Computed values

- TlInSe2 (thallium indium diselenide) in I4/mcm, using the TlInTe2 cell parameters: HSE06@PBE theoretical lowest direct band-gap energy E_dir 1.556 eV; vs experimental value: unstrained TlInSe2 (TlSe type, I4/mcm): smallest direct gap = 1.36 eV (single crystal, forbidden direct transition fit, optical absorption)
- K2TeBrCl5 in I4mm, +1.2% uniaxial strain along [100]: B3PW91 theoretical lowest direct band-gap energy E_dir 3.746 eV
- CdSiO3 (cadmium metasilicate) in R-3, using the ZnSiO3 cell parameters: PBEsol theoretical lowest direct band-gap energy E_dir 3.727 eV; vs experimental value: unstrained CdSiO3 (P21/c): band gap = 5.1 eV (powder, 10 K, synchrotron UV-VUV luminescence excitation edge)
- TlPbCl3 in Pnma: evGW0@PBEsol theoretical lowest direct band-gap energy E_dir 4.402 eV
- BaCa2GaO4F in I4/mcm, -3% biaxial strain in the (001) plane, other dimensions held: HSE06 theoretical lowest direct band-gap energy E_dir 6.417 eV, energy difference ΔE with respect to the unstrained lattice 21.04 meV per atom, mean in-plane normal stress in the tension-positive convention -8.054 GPa
- In3GaP3As in Cm: r²SCAN theoretical lowest direct band-gap energy E_dir 0.750 eV
- LuCuO3 in Pbcm, shear strain of +2.25% between the [010] and [001] directions: HSE06 theoretical lowest direct band-gap energy E_dir 2.613 eV, median optical transition energy 4.864 eV
- C3H6N8O in P21/c, at 2 GPa: HSE06+D3(BJ) theoretical lowest direct band-gap energy E_dir 4.218 eV
- In3Al2AsSb4 in Imm2, using the In3Ga2AsSb4 cell parameters: HSE06 theoretical lowest direct band-gap energy E_dir 0.788 eV, median optical transition energy 3.860 eV
- FrK2NbO4 in I-42m: rVV10 theoretical lowest direct band-gap energy E_dir 3.300 eV
- SrPb2SnTe4 in P4/mmm, +2.25% shear strain between [110] and [001]: r²SCAN theoretical lowest direct band-gap energy E_dir 1.054 eV
- Li2HgGeS3Se in Cm: HSE06 theoretical lowest direct band-gap energy E_dir 2.512 eV